Computed values

Task: estimate the r2SCAN result for Ba2LaTaO6 (space group R-3) (at 6 GPa).
Answer: volume 15.5 Å³/atom

Q: What does PBEsol give for KGdTe2 (space group R-3m) (uniaxial strain ∥ [1-100]: +0.5%)?
A: The net moment is 1.75 μB/atom.

Task: estimate the r2SCAN result for CoIrSb2O8 (space group P-1) (-1.5% biaxial strain in the (010) plane).
Answer: volume 11.0 Å³/atom

Q: What does MACE-MPA-0 (machine-learned potential) give for Ni3S (space group C2/m)?
A: The energy of formation is -0.15 eV/atom.

Q: What does MACE-MPA-0+D3(BJ) (machine-learned potential) give for Ga3AlN3P (space group Imm2) (ordered Cm structure with 42% unlike-atom pairs)?
A: The energy of formation is -0.53 eV/atom.

Task: estimate the SCAN result for SrPb2Te3 (space group P-3m1).
Answer: hole mass (harmonic mean over directions) 0.253 m_e and median energy of the optical transitions 3.053 eV

Task: estimate the PBEsol result for ErIrSi3 (space group I4mm) (uniaxial strain ∥ [001]: -1.6%).
Answer: lattice constant a 4.160 Å, lattice constant c 9.640 Å, density 8.835 g/cm³, mean distance to the nearest neighbour 2.470 Å, shortest distance from Ir to its first shell of neighbours 2.301 Å and longest distance from Ir to its first shell of neighbours 2.345 Å

Task: estimate the r2SCAN result for TiAl7 (space group Fm-3m) (biaxially strained by -1% in the (001) plane).
Answer: density of states within about 0.2 eV of the Fermi level 0.593 states/eV per atom, energy relative to the unstrained cell 1.509 meV/atom and mean in-plane stress, positive in tension -1.414 GPa

Q: What does PBEsol give for GeGaF5 (space group C2/c) (remark: doubtful)?
A: The hole mass (harmonic mean over directions) is 7.705 m_e.

Q: What does PBEsol give for SrBa3Au4 (space group P3m1) (cell parameters taken from SrCa3Au4)?
A: The density of states within about 0.2 eV of the Fermi level is 0.668 states/eV per atom, the shear modulus (Hill average) is 9.41 GPa, the Young's modulus (Hill average) is 25.32 GPa, the elastic constant C11 is 88.96 GPa, the elastic constant C12 is 69.78 GPa and the elastic constant C13 is 24.11 GPa.

Q: What does PBEsol give for ScOs2 (space group Fd-3m) (on the lattice of NpOs2)?
A: The bulk modulus is 199 GPa.

Q: What does MS2 give for Fe2Co3Ge (space group P-3m1)?
A: The density of states within about 0.4 eV of the Fermi level is 0.492 states/eV per atom, the spin polarisation near the Fermi level is -31.90 % and the largest spin moment on one atom is 3.006 μB.

Task: estimate the r2SCAN+D3(BJ) result for C6H18N8O6S2 (space group P-1).
Answer: theoretical smallest direct gap 3.339 eV

Task: estimate the LDA result for ZrPd8 (space group I4/mmm).
Answer: density of states within about 0.2 eV of the Fermi level 0.957 states/eV per atom

Task: estimate the PBEsol+D3(BJ) result for SiCl3 (space group R-3) (-0.8% biaxial strain in the (0001) plane).
Answer: theoretical smallest direct gap 5.147 eV

Task: estimate the SevenNet-0 (machine-learned potential) result for SrFe2Se4 (space group I4/m) ((001)-plane biaxial strain: +2.4%, cell clamped out of plane).
Answer: energy relative to the unstrained cell 3.930 meV/atom and mean in-plane stress, positive in tension 1.024 GPa

Task: estimate the HSE06 result for Au2In5 (space group C2/m).
Answer: theoretical band gap 0.00 eV

Experimentally, C5H5Cl3Ti (P21/m) at ambient pressure has a volume of 14.71 Å³/atom (296 K, diffraction).
Task: estimate the HSE06+D3(BJ) result for C5H5Cl3Ti (space group P21/m) (at 1 GPa).
Answer: volume 13.0 Å³/atom

Task: estimate the GAM result for Hg2Sn2STe3 (space group Pmmm).
Answer: volume 32.1 Å³/atom

Q: What does ωB97X give for Ba4PBiO (space group I4mm)?
A: The theoretical band gap is 5.29 eV.

Q: What does PBEsol give for Na2AuBi3ZrS8 (space group C2/m)?
A: The energy of formation is -0.75 eV/atom.

Q: What does PBEsol+SOC give for Ir3Co (space group I4/mmm)?
A: The density of states within about 0.2 eV of the Fermi level is 1.223 states/eV per atom, the largest spin moment on one atom is 0.814 μB and the largest orbital moment on one atom, in size is 0.011 μB.

Q: What does MS-B86bl give for NbW2CoAl2 (space group Pmma)?
A: The density of states within about 0.4 eV of the Fermi level is 0.823 states/eV per atom.

Q: What does MACE-MPA-0 (machine-learned potential) give for PbGe14Si (space group P3m1)?
A: The volume is 24.2 Å³/atom.